Calculated properties

Formula, Space group, System, lab value, Method, Remark, Result
ordered Mg0.5Zn0.5Te, P-4m2, -, -, DFT (PBEsol), -, hole effective mass (harmonic mean over directions) 0.280 m_e
GaBP2, P-4m2, -, -, DFT (r2SCAN), -, hole effective mass (harmonic mean over directions) 0.244 m_e
zincblende aluminium arsenide, F-43m, at 0.5 GPa, -, rVV10, -, hole effective mass (harmonic mean over directions) 0.212 m_e
MgSe (magnesium selenide), Cmc21, -, -, vdW-DF-C09, -, hole effective mass (harmonic mean over directions) 0.514 m_e
NaMgAs, P4/nmm, -1% biaxial strain in the (001) plane, -, DFT-LDA, -, hole effective mass (harmonic mean over directions) 0.494 m_e; total energy per atom referenced to zero strain 1.155 meV per atom; average of the two in-plane principal stresses (tension taken as positive) -0.829 GPa
ScAlN2, R3m, +1% uniaxial strain along [1-100], -, DFT (PBEsol), doubtful, hole effective mass (harmonic mean over directions) 2.121 m_e
3R-ScCuO2, -, +2% biaxial strain in the (10-10) plane, -, DFT (PBEsol), doubtful, hole effective mass (harmonic mean over directions) 0.920 m_e
zinc-blende InP, F-43m, at 4 GPa, InP (F-43m) at ambient pressure: hole mass = 0.64 m_e (weighted average), WC, -, hole effective mass (harmonic mean over directions) 0.145 m_e
rutile tin(IV) oxide, P42/mnm, at 6 GPa, -, DFT (PBE), -, hole effective mass (harmonic mean over directions) 1.295 m_e
ordered Ge0.25Si0.75, P3m1, "+1.6% biaxial strain in the (0001) plane, other dimensions held", -, DFT (r2SCAN), -, hole effective mass (harmonic mean over directions) 0.201 m_e; total energy per atom referenced to zero strain 7.453 meV per atom; average of the two in-plane principal stresses (tension taken as positive) 3.551 GPa
NaTlS2, R-3m, -, -, DFT (r2SCAN), doubtful, hole effective mass (harmonic mean over directions) 0.815 m_e
6H-SiC, P63mc, "+3% uniaxial strain along [0001], other dimensions held", "SiC (6H, P63mc): hole mass = 1 m_e (p-type, Hall measurements)", PBE+D3(BJ), -, "hole effective mass (harmonic mean over directions) 0.691 m_e; total energy per atom referenced to zero strain 14.49 meV per atom; σ (uniaxial, tension positive) 15.42 GPa"
ordered In0.5Al0.5P, P3m1, -, -, mBJ, -, hole effective mass (harmonic mean over directions) 0.388 m_e
ordered Sc0.5In0.5N, R3m, at 10 GPa, -, r2SCAN+rVV10, -, hole effective mass (harmonic mean over directions) 0.950 m_e
SrCP2, R-3m, -, -, DFT (PBEsol), -, hole effective mass (harmonic mean over directions) 0.225 m_e; elastic stiffness coefficient c11 32.71 GPa; elastic stiffness coefficient c12 26.39 GPa; elastic stiffness coefficient c13 24.20 GPa; elastic stiffness coefficient c33 47.21 GPa
wurtzite ZnO, P63mc, -, "hole mass = 0.59 m_e (wurtzite, single value), shear modulus = 45 GPa (wurtzite), Young's modulus = 125 GPa (ceramic, approximate, extrapolated to zero porosity, ultrasonic velocity), C11 = 210 GPa (single crystal), C12 = 121.1 GPa (single crystal, 300 K)", DFT (PBEsol), -, hole effective mass (harmonic mean over directions) 0.409 m_e; G_Hill 39.44 GPa; aggregate Young's modulus Y (VRH) 108.6 GPa; elastic stiffness coefficient c11 203.1 GPa; elastic stiffness coefficient c12 126.8 GPa
2H-stannic sulfide, P-3m1, +0.5% biaxial strain in the (0001) plane, -, PBE+D3, -, hole effective mass (harmonic mean over directions) 0.768 m_e; total energy per atom referenced to zero strain 0.515 meV per atom; average of the two in-plane principal stresses (tension taken as positive) 0.706 GPa
Ba2ZnN2, I4/mmm, -, -, DFT (PBEsol), doubtful, hole effective mass (harmonic mean over directions) 0.919 m_e
NaCl-type strontium monosulfide, -, +2.4% biaxial strain in the (001) plane, -, DFT-LDA, -, hole effective mass (harmonic mean over directions) 0.499 m_e; total energy per atom referenced to zero strain 12.15 meV per atom; average of the two in-plane principal stresses (tension taken as positive) 3.091 GPa
cubic spinel zinc orthosilicate, -, -, -, DFT (PBEsol), -, hole effective mass (harmonic mean over directions) 1.119 m_e
BAlP2, P-4m2, -, -, GLLB-SC, -, hole effective mass (harmonic mean over directions) 0.381 m_e
CuPt-ordered In0.5Ga0.5P, -, -, -, DFT (PBEsol), -, hole effective mass (harmonic mean over directions) 0.160 m_e; G_Hill 39.98 GPa; aggregate Young's modulus Y (VRH) 101.5 GPa; elastic stiffness coefficient c11 131.2 GPa; elastic stiffness coefficient c12 45.13 GPa
diamond (carbon), -, -1% biaxial strain in the (001) plane, "C (diamond, Fd-3m): hole mass = 1.1 m_e (single crystal, 1e+16 carriers per cm³, 300 K, type IIb, p-type, optical)", DFT (PBE), -, hole effective mass (harmonic mean over directions) 0.340 m_e; total energy per atom referenced to zero strain 4.171 meV per atom; average of the two in-plane principal stresses (tension taken as positive) -11.89 GPa
β-cristobalite silicon(IV) oxide, I-42d, -1% uniaxial strain along [001], -, DFT (PBEsol), -, "hole effective mass (harmonic mean over directions) 3.123 m_e; total energy per atom referenced to zero strain 0.416 meV per atom; σ (uniaxial, tension positive) -0.721 GPa"
defect chalcopyrite mercury selenogallate, I-4, -, -, DFT (PBEsol), -, hole effective mass (harmonic mean over directions) 0.210 m_e; G_Hill 20.26 GPa; aggregate Young's modulus Y (VRH) 51.30 GPa; elastic stiffness coefficient c11 52.76 GPa; elastic stiffness coefficient c12 23.84 GPa
BN (boron nitride), P-6m2, -, -, DFT-LDA, doubtful, hole effective mass (harmonic mean over directions) 0.913 m_e
cubic potassium tantalum oxide, -, -, -, DFT (PBE), doubtful, hole effective mass (harmonic mean over directions) 1.421 m_e
rocksalt caesium fluoride, -, -3% biaxial strain in the (001) plane, -, DFT-LDA, -, hole effective mass (harmonic mean over directions) 1.380 m_e; total energy per atom referenced to zero strain 12.18 meV per atom; average of the two in-plane principal stresses (tension taken as positive) -2.864 GPa
ordered MgTe0.5Se0.5, Cm, -, -, DFT-LDA, -, hole effective mass (harmonic mean over directions) 0.520 m_e; enthalpy of mixing ΔH_mix from the P63mc end members MgTe and MgSe 18.69 meV per atom
Tl2CdCl4, I4/mmm, on the lattice of Cs2CdCl4, -, DFT (PBEsol), doubtful, hole effective mass (harmonic mean over directions) 1.291 m_e
GaAl2N3, I4/mmm, -0.75% biaxial strain in the (100) plane, -, DFT-LDA, -, hole effective mass (harmonic mean over directions) 0.707 m_e; total energy per atom referenced to zero strain 1.988 meV per atom; average of the two in-plane principal stresses (tension taken as positive) -5.066 GPa
ordered In0.5Al0.5P0.5As0.5, Pmm2, -1% biaxial strain in the (001) plane, -, DFT (PBEsol), -, hole effective mass (harmonic mean over directions) 0.178 m_e; G_Hill 34.96 GPa; aggregate Young's modulus Y (VRH) 90.45 GPa; total energy per atom referenced to zero strain 1.545 meV per atom; average of the two in-plane principal stresses (tension taken as positive) -1.006 GPa